Compound & Symmetry & Case & Functional & Computed E$_{g}$ (direct) [eV] & observed \\
\hline
Ge2SSe & Pmc21 & sheet, 2 layers & LDA & 0.871 & bulk Ge2SSe (alloy, Pnma): smallest direct gap = 1.38 eV (polarised absorption and photoreflectance) \\